How well do first-principles methods describe Mo4O11 (Pnma)?

Volume. Calculations give 15.21 Å³/atom with r²SCAN, 15.05 Å³/atom with HSE06 and 15.4 Å³/atom with r2SCAN+U. Measurements give 15.04 Å³/atom (diffraction).